First-principles data

compound	symmetry	case	method	remark	average volume per atom [Å3/atom]	measured
PbCd2SeTe2	I4/mmm	-	PBEsol	-	27.3	-
Co2PtPdNi4	Pmm2	-	PBEsol	-	11.6	-
FeCo5Ga6	Immm	-	PET-OMat-S (machine-learned potential)	-	12.0	-
VNi5	Cmmm	uniaxial strain ε = +3% along [001]	r2SCAN	-	10.8	-
Pb4SbAsBr2	I-4m2	(001) biaxial strain, ε = +1.5%	PBEsol	-	31.9	-
MoCu2Al	P4/mmm	-	PET-OMat-S (machine-learned potential)	-	13.3	-
Al7P2As2Sb3	R3m	-	MACE-MPA-0 (machine-learned potential)	-	25.0	-
ordered IrMoSi1.5Ge0.5	P4mm	-	LDA	-	13.4	-
carbon diselenide	Pbcn	-	PBEsol+D3	-	26.3	-
W5MoN6	P3m1	(0001) biaxial strain, ε = +2%	PBEsol	-	11.8	-
CeFeSi	P4/nmm	(001) biaxial strain, ε = +0.75%	PET-OMat-S (machine-learned potential)	-	18.2	-
Cu2SnSTe2	P3m1	-	PBEsol	-	20.6	-
MoPt2	Immm	pressurized to 8 GPa	r2SCAN	-	14.7	MoPt2 (Immm) at ambient pressure: volume 15.06 Å³/atom (diffraction)
Hf2TiN	Cmmm	-	r2SCAN	-	16.4	-
6H-SiC	P63mc	-	GFN1-xTB (tight binding)	-	11.3	volume 10.36 Å³/atom (6-layer polytype, diffraction)
ordered Ba0.5Ca0.5Mn2Bi2	Pm	-	PET-OMat-S (machine-learned potential)	not the ground state	26.9	-
CrTa4NbGe6	P2/m	-	HSE06	-	17.7	-
CrAg4	P-1	-	PET-OMat-S (machine-learned potential)	-	17.5	-
Ti2MoRuN4	P-6m2	-	HISS	-	9.6	-
InGaNSb	P3m1	-	r2SCAN	-	20.8	-
Pd2CuAl4	R-3m	-	PBEsol	-	15.0	-
BaCu2O2	I41/amd	(001) biaxial strain, ε = +3%	r2SCAN	-	17.1	unstrained BaCu2O2 (I41/amd): volume 16.48 Å³/atom (diffraction)
CdTi2Mo	P4/mmm	-	PET-MAD-S 1.6 (machine-learned potential)	-	17.2	-
ordered Sn0.5625Si0.4375	P3m1	pressurized to 4 GPa	r2SCAN	-	26.4	-